{"compound": "cubic caesium hexafluoroaluminate", "system": "(110) facet, film thickness 9.8 Å", "method": "PBEsol", "IP [eV]": 6.71}
{"compound": "HfSSe", "space_group": "Cm", "system": "freestanding sheet, 1 ML", "method": "PBE+D3(BJ)", "IP [eV]": 5.72}
{"compound": "Mo3KS3", "space_group": "P6_3/m", "system": "(0001) facet, film thickness 8.8 Å", "method": "HSE06", "IP [eV]": 4.38}
{"compound": "LaBiS3", "space_group": "P3m1", "system": "(11-20) surface, 9.2 Å film", "method": "PBE", "IP [eV]": 5.20}
{"compound": "SnO2", "space_group": "Pbca", "system": "(010) surface, 14.5 Å film", "method": "r2SCAN", "IP [eV]": 8.49, "experimental value": "SnO2 (P42/mnm): ionisation energy = 8.6 eV"}
{"compound": "ordered MgCl1.5Br0.5", "space_group": "P-6m2", "system": "(11-20) facet, film thickness 10.8 Å", "method": "PBE+D3(BJ)", "IP [eV]": 6.60}
{"compound": "cubic KBH4", "space_group": "F-43m", "system": "(110) surface, 4.7 Å film", "method": "PBE", "IP [eV]": 6.73}
{"compound": "Si2CGe", "space_group": "P3m1", "system": "(11-20) facet, film thickness 3.4 Å", "method": "PBEsol", "IP [eV]": 4.90}
{"compound": "ordered Ga0.5Al0.5P", "space_group": "Pmn2_1", "system": "(100) facet, film thickness 3.8 Å", "method": "LDA", "IP [eV]": 6.08}
{"compound": "ordered Mg0.5Zn0.5O", "space_group": "Cm", "system": "(010) facet, film thickness 8.1 Å", "method": "HSE03", "IP [eV]": 6.56}
{"compound": "aluminium nitride", "system": "(10-10) facet, film thickness 13.5 Å", "method": "r2SCAN", "IP [eV]": 5.81, "experimental value": "AlN (P63mc): ionisation energy = 9.5 eV (air-exposed epitaxial film, unchanged after sputter and anneal, synchrotron ARUPS)"}
{"compound": "germanium carbide", "space_group": "P6_3/mmc", "system": "freestanding sheet, 1 ML", "method": "rSCAN", "IP [eV]": 5.07}
{"compound": "ordered AlSe0.5S0.5", "system": "freestanding sheet", "method": "PBEsol", "IP [eV]": 6.01}
{"compound": "elemental silicon-III", "system": "(001) facet, H-passivated thin film, t = 13.3 Å", "method": "HSE03", "IP [eV]": 4.48}
{"compound": "zirconium orthogermanate", "space_group": "I-4m2", "system": "(100) facet, film thickness 7.7 Å", "method": "PBEsol", "IP [eV]": 6.65}
{"compound": "β-trigermanium tetranitride", "space_group": "P6_3/m", "system": "(0001) facet, film thickness 7.7 Å", "method": "PBE0@PBE", "IP [eV]": 7.20}
{"compound": "gamma-gallium monoselenide", "space_group": "R3m", "system": "freestanding sheet, 1 ML", "method": "r2SCAN+rVV10", "IP [eV]": 6.15, "experimental value": "GaSe (P-6m2): ionisation energy = 5.4 eV (ultraviolet photoemission in ultrahigh vacuum)"}
{"compound": "SnTiS4", "space_group": "Imma", "system": "(110) facet, film thickness 10.2 Å", "method": "PBEsol", "IP [eV]": 6.32}
{"compound": "PbSnS2", "space_group": "Amm2", "system": "(010) surface, 4.1 Å film", "method": "PBEsol", "IP [eV]": 4.92}
{"compound": "strontium dichloride", "system": "thin film exposing the (010) face, ca. 13 Å thick, outermost chlorine exchanged for fluorine", "method": "HSE06", "IP [eV]": 7.50}
{"compound": "Cs2RbI3", "space_group": "I4/mmm", "system": "(110) surface, 7.5 Å film", "method": "PBE+D3", "IP [eV]": 5.25}
{"compound": "Al2NP", "space_group": "P3m1", "system": "(11-20) surface, 7.0 Å film", "method": "PBE+D3(BJ)", "IP [eV]": 5.27}
{"compound": "GeSi5", "space_group": "I-4m2", "system": "(100) facet, H-passivated thin film, t = 3.9 Å", "method": "PBE", "IP [eV]": 4.99}
{"compound": "thortveitite (scandium pyrosilicate)", "space_group": "C2/m", "system": "(110) facet, film thickness 5.1 Å", "method": "PBEsol", "IP [eV]": 6.99}
{"compound": "YScN2", "system": "thin film exposing the (11-20) face, ca. 8 Å thick, outermost scandium exchanged for gallium", "method": "PBE", "IP [eV]": 3.43}
{"compound": "ZnBeO2", "space_group": "I-42d", "system": "(110) facet, film thickness 7.6 Å", "method": "PBEsol", "IP [eV]": 6.33}
{"compound": "B4N3P", "space_group": "Cm", "system": "(010) facet, film thickness 4.1 Å", "method": "PBEsol", "IP [eV]": 6.15}
{"compound": "ordered Hf0.5Zr0.5O2", "space_group": "P2_1/c", "system": "(001) facet, film thickness 8.0 Å", "method": "revTPSS", "IP [eV]": 6.34}
{"compound": "rutile-type silicon(IV) oxide", "system": "(110) facet, film thickness 14.8 Å", "method": "rVV10", "IP [eV]": 8.00, "experimental value": "SiO2 (amorphous): ionisation energy = 9.4 eV"}
{"compound": "orthorhombic MgSiN2", "space_group": "Pna21", "system": "(100) surface, 8.0 Å film", "method": "PBE", "IP [eV]": 4.78}
{"compound": "Sn2SSe3", "space_group": "C2/m", "system": "sheet, 1 layer", "method": "rSCAN", "IP [eV]": 6.33}
{"compound": "ZnCd2S2Se", "space_group": "I-4m2", "system": "(100) facet, film thickness 4.1 Å", "method": "rev-vdW-DF2", "IP [eV]": 5.73}